B3 AlP, -1% [110] uniaxial strain / GGA-PBEsol / theoretical energy gap 1.36 eV [experiment: unstrained AlP (F-43m): band gap 2.45 eV (300 K)]
2H-SiC, +3.6% shear deformation between [11-20] and [1-100] / HSE / theoretical Eg (direct) 4.972 eV [experiment: unstrained SiC (cubic, F-43m): smallest direct gap 6.0 eV (300 K)]
SrCsF₃ [R-3c, no. 167] / r²SCAN / volume per atom 21.4 Å³/atom
B₃P₂Sb [P-4m2, no. 115] / HSE / theoretical energy gap 0.79 eV
RbLi2SbBr6 [R-3] / PET-OMAD-S (machine-learned potential) / volume per atom 33.4 Å³/atom
ZnCd₄S₂Te₃ [R3m, no. 160] / r²SCAN / wavenumber of the lowest-lying optical phonon at the Brillouin zone centre (negative if imaginary) 23.22 cm-1
HfSe₂Br₂ [C2/m, no. 12] / rVV10 / electron effective mass 0.46 m₀
NaCa2PO [P4/mmm] / SOGGA / formation energy from the elements -1.59 eV atom⁻¹
NaZnAsO4 [I-4] / GGA-PBEsol / birefringence n∥ − n⊥ relative to the optic axis 0.013
Li₂KF₃ [Immm, no. 71] / r²SCAN / formation energy from the elements -3.12 eV atom⁻¹
Al₃Cu₂Rh [P4/mmm, no. 123] / r²SCAN / volume per atom 13.0 Å³/atom
Nb₄Ta₃ [I4/mmm, no. 139], (110) biaxial strain, ε = -0.75% / GGA-PBEsol (remark: without LO-TO splitting) / highest Γ-point phonon frequency 212 cm-1
KSbTe₂ [R3m, no. 160] / Hartree-Fock / theoretical energy gap 5.60 eV
SiSn [P3m1, no. 156] / GGA-PBEsol / volume per atom 26.9 Å³/atom
TiSiC₂ [R3m, no. 160] / sX-LDA / theoretical Eg (direct) 1.943 eV
Ni₃MnS₄ [P-43m, no. 215], (110) biaxial strain, ε = -2.25% / GGA-PBEsol / DOS within ~0.2 eV of EF 0.552 states/eV per atom / strain-induced change in total energy 6.519 meV/atom / average of the two in-plane principal stresses (tension taken as positive) -2.838 GPa
AuCa₂Sb [I4/mmm, no. 139] / SOGGA (remark: doubtful: the gap is so narrow that the bands may be crossed or inverted) / theoretical energy gap 0.10 eV
Ag2MgGeS2Se2 [Fmm2] / B1WC / theoretical Eg (direct) 1.429 eV
nadorite (PbSbO₂Cl) / r²SCAN / volume per atom 19.0 Å³/atom [experiment: volume 18.69 Å³/atom (diffraction)]
CdMg4S2Se3 [Imm2] / mBEEF / theoretical Eg (direct) 2.968 eV
Al₂GaInO₆ [R-3, no. 148], +0.5% [0001] uniaxial strain / r²SCAN / mean transverse normal strain -0.073 %
Ag₃Sb [Pmmn, no. 59], (010) biaxial strain, ε = +2.25% / LDA (VWN) / DOS within ~0.2 eV of EF 0.244 states/eV per atom
GaInZn₂Ag₄ [Cmmm, no. 65], -0.75% [001] uniaxial strain / PET-MAD-S 1.6 (machine-learned potential) (remark: without LO-TO splitting) / highest Γ-point phonon frequency 167 cm-1
Ga₂In₄P₃As₃ [P3m1, no. 156] / r2SCAN+rVV10 (remark: doubtful: it includes the strain energy of another functional's geometry) / formation energy from the elements -0.36 eV atom⁻¹
TlScGeBr₆ [P312, no. 149] / GGA-PBEsol / mh* (harmonic average over directions) 2.331 m₀ / Hill-averaged shear modulus GH 6.08 GPa / Young's modulus E in the Hill approximation 16.27 GPa / elastic tensor component C11 34.16 GPa / elastic tensor component C12 20.79 GPa
In₅P₄As [I-4, no. 82] / PET-OMat-S (machine-learned potential) / wavenumber of the lowest-lying optical phonon at the Brillouin zone centre (negative if imaginary) 68.44 cm-1 / κl,avg (300 K) 37.47 W/mK / lattice thermal conductivity perpendicular to the c axis at 300 K 38.26 W/mK / c-axis phonon thermal conductivity κph at T = 300 K 35.89 W/mK / Tr(κL)/3 at 300 K with zero isotopic mass variance 37.61 W/mK
FeLiBr₄ [I-4, no. 82] / GGA-PBEsol / largest atomic spin magnetic moment 3.662 μB
GeSi3 [P-4m2], +2.4% uniaxial strain along [100], other dimensions held / r2SCANh / theoretical energy gap 1.00 eV
AlAu₂Zr [P6₃/mmc, no. 194] / r²SCAN / formation energy from the elements -0.60 eV atom⁻¹
InBN2 [P-4m2], +0.75% biaxial strain in the (110) plane / GGA-PBEsol / strain-induced change in total energy 1.145 meV/atom / average of the two in-plane principal stresses (tension taken as positive) 2.609 GPa
AlNbO4 [Pnc2], +2.4% uniaxial strain along [100], other dimensions held / GGA-PBEsol / wavenumber of the lowest-lying optical phonon at the Brillouin zone centre (negative if imaginary) 143.8 cm-1
AlIn₃Zn₂O₈ [R-3m, no. 166] / r²SCAN / formation energy from the elements -1.99 eV atom⁻¹